Compound	Space group	System	Theory	Calculated smallest direct gap [eV]	measured
tetragonal GeTiO3	P4mm	-	DFT-HSE06	4.071	-
tetragonal Cs2SnBrClI4	I4mm	-	PBE0@PBE	1.981	-
orthorhombic ordered W0.25Mo0.75S2	Imm2	-	r²SCAN+rVV10	1.648	-
6H-ZnS	P63mc	started as P63mc (form 2)	HSE06@PBE	3.172	band gap 3.84 eV (6H)
ScPb2NbO6	Amm2	-1% biaxial strain in the (100) plane	HSEsol	3.824	unstrained ScPb2NbO6 (alloy, Pm-3m): band gap 3.2 eV (optical absorption edge)
β-Pb3P2O8	R-3m	-	DFT-r2SCAN	4.018	-
epsilon-FeSi	P213	-	GLLB-SC	0.412	smallest direct gap 0.08 eV (single crystal, 4.2 K, infrared reflectivity and THz spectroscopy)
orthorhombic CaPbTi2O6 (calcium lead titanium oxide)	Pmm2	-	GW (G0W0 from PBE)	4.620	-
tetragonal LuNbO4 (lutetium niobium oxide)	P-4m2	at 7.5 GPa	mBJ	2.577	-
rhombohedral In7Te10 (indium telluride)	R32	-2.4% biaxial strain in the (11-20) plane	HSE06@PBE	1.626	-
Sb2SeTe2	-	freestanding sheet, +0.8% biaxial strain in its plane	HSE06@PBE	1.176	-
monoclinic ordered Ge0.5Si2.5N4	Pm	-	HSE06@PBE	5.622	-
monoclinic Ga3P2As	Cc	-	DFT-PBE	1.004	-
trigonal ScYAl2O6 (scandium yttrium aluminum oxide)	P-3m1	-3% biaxial strain in the (0001) plane, other dimensions held	PBEsol0	6.904	-
In2PCl	P-6m2	-	HSE03	1.128	-
tetragonal ordered SrZr0.5Ti0.5O3	P4/mmm	at 10 GPa	DFT-PBEsol	2.508	-
hexagonal LiScO2 (lithium scandium oxide)	P63/mmc	-	vdW-DF-C09	3.722	-
rhombohedral KNCO	R3m	-	SCAN	5.092	-
tetragonal HfSnO4 (hafnium tin oxide)	P-4m2	at 3 GPa	DFT-PBEsol	1.908	-
monoclinic SnPtS4 (tin platinum sulfide)	P2/m	-	DFT-HSE06	1.691	-
trigonal LuF3 (lutetium fluoride)	P-3c1	+3.6% uniaxial strain along [0001], other dimensions held	HSE06@PBE	10.33	-
wurtzite AlN	P63mc	at 10 GPa	GW (G0W0 from PBE)	6.231	AlN (wurtzite, P63mc) at ambient pressure: band gap 6.2 eV (298 K)
cubic PbSnHfTiO6	F-43m	-	LAK	2.725	-
LiCuCl2	P3m1	-	PBE0	3.351	-
beta-quartz SiO2	-	at 6 GPa	HSE06@PBE	7.739	SiO2 (P42/mnm) at ambient pressure: optical gap 8.75 eV (single crystal, 290 K, optical absorption threshold)
monoclinic YAlSi2O7	C2/m	on the lattice of YScSi2O7	DFT-PBE	4.135	-
orthorhombic ordered In0.5Ga0.5Te	I222	+2% biaxial strain in the (100) plane	HSEsol	0.481	-
ScPO4	I-4	-	PBE0	7.492	-
trigonal ordered Sn0.5Ge0.5O2	P-3m1	+2% biaxial strain in the (0001) plane, other dimensions held	r²SCAN+rVV10	1.577	-
TiSiO4	P-3m1	at 4 GPa	DFT-r2SCAN	3.787	-
rutile SnO2	-	+1.5% shear strain between [100] and [001]	HSE06@PBE	2.377	unstrained SnO2 (rutile, P42/mnm): band gap 3.54 eV (298 K, direct)
rhombohedral Sc2PbHfO6 (scandium lead hafnium oxide)	R-3	at 3 GPa	DFT-HSE06	4.423	-